Calculated properties

IrNiGeSi (Pm), on the lattice of CoNiGeSi / DFT-PBEsol / mean distance to the nearest neighbour 2.281 Å / mean distance from the Ir site to its 10 nearest neighbours 2.534 Å
Sr2Pd5Cd5 (P-6m2) / DFT-PBEsol / density of states within about 0.4 eV of the Fermi level 0.416 states/eV per atom / shear modulus (Hill average) 38.45 GPa / Young's modulus (Hill average) 100.3 GPa / elastic constant C11 128.1 GPa / elastic constant C12 55.41 GPa / elastic constant C13 59.67 GPa
fluorite-type SnO2 (Fm-3m), cell parameters taken from ZrO2 / rigid-ion Morse (force field) / lowest optical phonon at the zone centre (negative if imaginary) 258.0 cm⁻¹
LaYPt4Ga4 (P4mm) / DFT-PBEsol / lattice constant a 4.156 Å / lattice constant c 10.69 Å / density 11.57 g/cm³ / mean distance to the nearest neighbour 2.623 Å / shortest distance from Pt to its first shell of neighbours 2.415 Å / longest distance from Pt to its first shell of neighbours 2.555 Å
Al2SeS (Pmn21) / DFT-PBE / lowest optical phonon at the zone centre (negative if imaginary) 62.74 cm⁻¹
WS2, two-dimensional structure, uniaxial strain εxx = +1.5%, x ∥ shortest lattice vector / DFT-PBE / lattice constant a 3.248 Å / lattice constant b 5.711 Å / mean distance to the nearest neighbour 2.433 Å / height between the outermost atoms 3.474 Å / shortest distance from W to its first shell of neighbours 2.409 Å / longest distance from W to its first shell of neighbours 2.790 Å
SrSc2ZrO6 (P4/mmm) / rigid-ion Morse (force field) / volume 13.0 Å³/atom
CuMnO2 (P-1), pressurized to 3 GPa / DFT-r2SCAN / hole mass (harmonic mean over directions) 2.066 m_e / largest spin moment on one atom 3.681 μB; vs measured: CuMnO2 (triclinic low-temperature crednerite (C-1 setting), P-1) at ambient pressure: ordered moment 3.03 μB (for Mn, 4 K, neutron powder diffraction)